Computed values

HLE17 gives lead beryllium zinc sulfide (PbBeZn2S4) in P3m1 (with the lattice vectors of PbBeZn2Se4) a calculated band gap of 0.9 eV.

DFT-HSE06 predicts that ScPd2Ga in Cmcm has a calculated band gap of 0.0 eV.

AM05 predicts that BiZrSrSbO8 in Cm has a calculated band gap of 0.6 eV.

SOGGA predicts that the Ti-Ru compound TiRu7 in Fm-3m has a calculated band gap of 0.0 eV.

BLYP gives tantalum niobium nitride (TaNb5N6) in Amm2 a calculated band gap of 0.0 eV.

HSEsol predicts that BaCaAl4Se4Te4 in C222 (+0.75% uniaxial strain along [010]) has a calculated band gap of 2.8 eV.

PBE0 predicts that chalcopyrite ZnSnP2 in I-42d (+3% biaxial strain in the (110) plane, other dimensions held) has a calculated band gap of 1.8 eV. Experiment gives unstrained ZnSnP2 (chalcopyrite, I-42d) a band gap of 1.45 eV.

MN15-L predicts that lithium silver carbide (LiAgC2) in P-6m2 (-1.5% equibiaxial strain in (0001)) has a calculated band gap of 1.5 eV.

DFT-HSE06 predicts that the Ti-Au compound TiAu4 in I4/m (under uniaxial strain of -1.5% in the [110] direction) has a calculated band gap of 0.0 eV.

PBEsol+DMFT predicts that CrFe2Co in I-4m2 has a calculated band gap of 0.0 eV.

DFT-r2SCAN gives CuNbO3 in C2/m a calculated band gap of 1.3 eV. In the lab, CuNbO3 (C2/m) shows a band gap of 2.0 eV.

DFT-PBEsol predicts that VNb2Ti3GeSi2 in Amm2 has a calculated band gap of 0.0 eV.

DFT-HSE06 predicts that cesium rubidium manganese oxide (CsRb2MnO4) in I-4 (with the lattice vectors of CsRb2ReO4) has a calculated band gap of 3.6 eV.

DFT-PBEsol predicts that Sn (tin) in Cmcm (-3% equibiaxial strain in (001)) has a calculated band gap of 0.0 eV. In the lab, unstrained Sn (α, Fd-3m) shows a band gap of 0.0 eV (0 K).

vdW-DF2 gives TaZr2S5Te in Cm (-0.5% equibiaxial strain in (001)) a calculated band gap of 0.0 eV.

rev-vdW-DF2 gives MgSnSeTe in P63mc a calculated band gap of 0.8 eV.

r2SCAN+rVV10 predicts that tantalum niobium molybdenum sulfide (TaNb2MoS8) in P-6m2 (under uniaxial strain of +4.5% in the [1-100] direction) has a calculated band gap of 0.0 eV.

revTPSS predicts that Hf4BO3 in Pm-3m has a calculated band gap of 0.0 eV.

PBEsol0 gives HfGe3O8 in P-1 (P-1 configuration, 41% heteroatomic pairs) a calculated band gap of 5.2 eV.

r2SCAN+D3(BJ) gives NbMoSe4 in Pm a calculated band gap of 0.0 eV.

DFT-PBEsol gives cadmium zinc selenide (CdZn6Se7) in R3m (+0.75% equibiaxial strain in (0001)) a calculated band gap of 0.8 eV.

DFT-r2SCAN predicts that the V-Fe-Co-Au compound VFeCoAu in Pmmm (remark: doubtful) has a calculated band gap of 0.0 eV.

DFT-r2SCAN gives Mg7S3Te4 in R3m a calculated band gap of 2.0 eV.

DFT-HSE06 gives orthorhombic nickel monosilicide in Pnma (sheared by +4.5% between the [001] and [010] axes) a calculated band gap of 0.0 eV. Measurements on unstrained NiSi (Pnma) find a band gap of 0 eV (a metal, no gap).